{"formula": "Hf2Nb2TiC5", "sg": "R3m", "case": "neutral Nb vacancy (site 1 of 2), 40-atom cell, from the pure elements", "xc": "MACE-MPA-0 (machine-learned potential)", "ΔEf [eV]": 6.50}
{"formula": "LaRu2GeSi", "sg": "No. 107", "xc": "optPBE-vdW", "remark": "doubtful: it includes the strain energy of another functional's geometry", "formation energy per atom [eV/atom]": -0.74}
{"formula": "PtPb3Bi", "sg": "P42/mnm", "case": "Sn substituting for Bi, 1 in 8", "xc": "DFT-HSE06", "average DOS within approximately ±0.4 eV of the Fermi level [states/eV per atom]": 0.362}
{"formula": "Ta5Mo", "sg": "No. 164", "xc": "DFT-HSE06", "calculated bandgap energy [eV]": 0.00}
{"formula": "monoclinic InVO4", "sg": "C2/m", "case": "Mn substituting for In (site 2 of 2), 1 in 4", "xc": "RS-DDH", "calculated electronic gap between occupied and empty levels [eV]": 3.335, "total spin moment per cell [Bohr magnetons]": 4, "maximum spin magnetic moment on a single atom [Bohr magnetons]": 3.520}
{"formula": "Ti3V3Pb2O", "sg": "No. 1", "xc": "DFT (LDA)", "calculated bandgap energy [eV]": 0.00}
{"formula": "Y3Ag3Si2Ge", "sg": "P-62m", "case": "(10-10) surface, 18.1 Å film", "xc": "DFT-HSE06", "average DOS within approximately ±0.2 eV of the Fermi level [states/eV per atom]": 0.108}
{"formula": "Sr2SnO4", "sg": "No. 138", "case": "Si substitutional on O (Si_O) (site 1 of 3), 1/16 substitution", "xc": "DFT-HSE06", "remark": "doubtful: the moment doesn't fit the electron count, so bands are partly filled on this k-mesh", "calculated max. energy gap near EF [eV]": 0.289, "calculated electronic gap between occupied and empty levels [eV]": 0.000, "total spin moment per cell [Bohr magnetons]": 1.5, "maximum spin magnetic moment on a single atom [Bohr magnetons]": 0.115, "experiment": "undoped Sr2SnO4 (Cmce): optical gap 4.6 eV (roughly, at an unstated temperature, by optical absorption)"}